Calculated properties

Q: What does HSE06@PBE give for TaSbO5 (Pm, no. 6) (-1.5% (001) biaxial strain)?
A: The calculated minimum direct energy gap is 4.182 eV.

Task: estimate the r²SCAN result for Ge2SbNbO6 (Amm2, no. 38).
Answer: calculated minimum direct energy gap 2.061 eV

Q: What does HSE03 give for Ti2Si3C5 (P3m1, no. 156) (+2.4% strain along [1-100], no Poisson relaxation)?
A: The calculated minimum direct energy gap is 1.678 eV.

Task: estimate the PBEsol0 result for TlScSe2 (R-3m, no. 166).
Answer: calculated minimum direct energy gap 2.631 eV

Q: What does HSE06@PBE give for CsLiTeO4 (I-4)?
A: The calculated minimum direct energy gap is 4.656 eV.

Task: estimate the MS2 result for Zn4TeSeS2 (Cm, no. 8).
Answer: calculated minimum direct energy gap 1.280 eV

Q: What does HSE give for Sc3InGa2N6 (C2)?
A: The calculated minimum direct energy gap is 2.918 eV.

Q: What does GLLB-SC give for ordered Mo0.5W0.5S2 (P-6m2, no. 187) (+1.6% (0001) biaxial strain)?
A: The calculated minimum direct energy gap is 1.532 eV.
Experimentally, unstrained Mo0.5W0.5S2 (alloy, P63/mmc) has a smallest direct gap of 1.92 eV (80 K, reflectance).

Q: What does r2SCAN+rVV10 give for zinc-blende yttrium(III) nitride?
A: The calculated minimum direct energy gap is 2.537 eV.
Experimentally, YN (Fm-3m) has a smallest direct gap of 1.45 eV (powder, optical absorption edge).

Task: estimate the GW (G₀W₀@LDA) result for Mg3PSb (P3m1, no. 156) (at a pressure of 6 GPa).
Answer: calculated minimum direct energy gap 1.391 eV

Task: estimate the GGA-PBE result for 4H-carborundum (biaxially strained by -1.5% in the (10-10) plane, cell otherwise fixed).
Answer: calculated minimum direct energy gap 3.319 eV
As measured, unstrained SiC (3C, F-43m) has a smallest direct gap of 6.0 eV (298 K).

Q: What does GGA-PBEsol give for GeSi2N4 (Pm, no. 6) (-1.5% (001) biaxial strain)?
A: The calculated minimum direct energy gap is 3.832 eV.

Q: What does DFT-LDA give for WMo3S6Se2 (P3m1, no. 156) (+2% (0001) biaxial strain) (remark: doubtful: the gap is so narrow that the bands may be crossed or inverted)?
A: The calculated minimum direct energy gap is 0.777 eV.

Task: estimate the GFN1-xTB (tight binding) result for wurtzite boron nitride.
Answer: calculated minimum direct energy gap 9.659 eV
In the lab, BN (hexagonal (layered), P63/mmc) shows a smallest direct gap of 6.42 eV (film, 300 K, photocurrent excitation spectroscopy).

Q: What does r²SCAN give for TiRuO3 (R3c, no. 161) (-3% (0001) biaxial strain)?
A: The calculated minimum direct energy gap is 0.430 eV.

Task: estimate the GGA-PBEsol result for Ga4AlBP6 (Cm, no. 8).
Answer: calculated minimum direct energy gap 0.524 eV

Task: estimate the GW (G₀W₀@PBE) result for CaCd2Sb2 (P-3m1, no. 164) (remark: doubtful: the step to a band edge, which was taken from another method's bands, may not hold here).
Answer: calculated minimum direct energy gap 0.593 eV

Task: estimate the HSE06@PBE result for InGa2Al3As6 (Pm, no. 6) (strained +4.5% in shear between [010] and [001]).
Answer: calculated minimum direct energy gap 1.386 eV

Q: What does r²SCAN give for Pb2HfTiO6 (P4/mmm, no. 123) (starting symmetry: Pmmm)?
A: The calculated minimum direct energy gap is 2.019 eV.

Task: estimate the HSE06@PBE result for ordered Sn0.5Ge0.1Si0.4 (Imm2, no. 44) (-3% (001) biaxial strain).
Answer: calculated minimum direct energy gap 1.410 eV

Task: estimate the PBE0@PBE result for a two-dimensional structure of Ge2CO2 (-3% in-plane biaxial strain).
Answer: calculated minimum direct energy gap 3.971 eV

Task: estimate the AM05 result for CsRbBr2 (P4/mmm) (on the lattice of CsRbCl2).
Answer: calculated minimum direct energy gap 4.510 eV

Q: What does HSE06@PBE give for CdZnSSe (P3m1) (+2.25% shear strain between [0001] and [11-20])?
A: The calculated minimum direct energy gap is 1.417 eV.
In experiments on Cd0.5Zn0.5S0.5Se0.5 (wurtzite, P63mc), the band gap is 2.45 eV (film, 300 K, optical transmission).

Task: estimate the HSE06@PBE result for Cs2Au4CdS4 (Ibam, no. 72).
Answer: calculated minimum direct energy gap 3.099 eV

Q: What does GGA-PBE give for Cu4In3GaO8 (C2/m, no. 12)?
A: The calculated minimum direct energy gap is 0.533 eV.

Task: estimate the HSE result for ZrSnO4 (Cmmm, no. 65) (-1% (010) biaxial strain).
Answer: calculated minimum direct energy gap 4.034 eV

Task: estimate the GGA-PBE result for K2MgZnH6 (Fm-3m, no. 225).
Answer: calculated minimum direct energy gap 0.993 eV

Task: estimate the HSE06@PBE result for ordered Hf0.5Zr0.5O2 (P21/m, no. 11).
Answer: calculated minimum direct energy gap 6.330 eV

Task: estimate the vdW-DF-C09 result for Ca2GaTaN4 (P4mm, no. 99).
Answer: calculated minimum direct energy gap 1.093 eV

Task: estimate the HSE06@PBE result for H2CdGeO4 (Pm).
Answer: calculated minimum direct energy gap 3.210 eV

Q: What does PW91 give for a two-dimensional structure of PbSnCl4 (uniaxial ε = +4% along the shortest lattice translation)?
A: The calculated minimum direct energy gap is 2.954 eV.

Q: What does GW (G₀W₀@PBEsol) give for HfSSe (P3m1, no. 156)?
A: The calculated minimum direct energy gap is 2.346 eV.